First-principles data

| Compound | Space group | expt. | Method | Result |
|---|---|---|---|---|
| ZrSr6O8 | Fm-3m | - | DD-RSH-CAM+SOC | calculated band gap 6.9 eV |
| ScAsSSe3 | P1 | - | GW (G0W0@r2SCAN) | calculated band gap 1.5 eV |
| Mg3Sc4Ti | P4/mmm | - | DFT-LDA | N(E) within ~0.2 eV of E_F 1.235 states/eV per atom |
| CaSiF6 | R-3 | a = 5.35, c = 13.583 Å (laboratory powder X-ray diffraction); CaSiF6 (phase not stated): density 2.662 g/cm³ (290.7 K) | r2SCAN meta-GGA | unit-cell parameter a 5.219 angstrom; unit-cell edge length c 13.74 angstrom; mass density 2.800 g cm⁻³; mean NN distance 1.763 angstrom |
| MgP2O6 | P-31m | - | r2SCAN meta-GGA | lowest ω_opt(Γ) (< 0 if imaginary) 288.4 cm-1 |
| SrCs2I3Cl | Immm | - | PET-MAD-S 1.6 (machine-learned potential) | E_f -2.2 eV atom⁻¹ |
| kesterite-type SnHgCu2S4 | - | - | vdW-DF3-opt2 | volume 21 Å³/atom |
| Sn3SSeTe | P3m1 | - | DFT (PBEsol) | mass density 6.130 g cm⁻³; mean NN distance 2.958 angstrom; unit-cell parameter a 4.245 angstrom; unit-cell edge length c 10.32 angstrom; average distance from the Sn site to the atoms in its nearest-neighbour shell 3.000 angstrom |
| AlYSi2 | P-3m1 | - | DFT (PBEsol) | E_f -0.5 eV atom⁻¹ |
| Ag3CsSe2 | P-3m1 | Ag3CsSe2 (C2/m): volume 26.02 Å³/atom (diffraction) | DFT (PBEsol) | volume 32 Å³/atom |
| Ir3Ti2La | P4/mmm | - | DFT (PBEsol) | G_Hill 79.76 GPa; E_Hill 208.4 GPa; elastic tensor component C11 265.9 GPa; elastic tensor component C12 113.6 GPa; elastic tensor component C13 133.6 GPa; elastic tensor component C33 338.2 GPa |
| NiLaO2 | P4/mmm | - | DFT-LDA | N(E) within ~0.4 eV of E_F 0.346 states/eV per atom; largest local magnetic moment (spin contribution) 0.000 Bohr magnetons |